Br3 V1 in C2/c
functional: r2SCAN+U+rVV10
theoretical band-gap energy: 1.38 eV

CdCl2 in P63mc
functional: r2SCAN+rVV10
average volume per atom: 24.7 A^3/atom
lab value: CdCl2 (R-3m): volume = 24.94 Å³/atom (diffraction)

Li1 O4 Re1 in I$\bar{4}$
functional: DD-r2SCANH with spin-orbit coupling
theoretical band-gap energy: 9.11 eV

Br2 Cl2 O3 S2 in P1
functional: r2SCAN+D4
theoretical lowest direct bandgap: 3.08 eV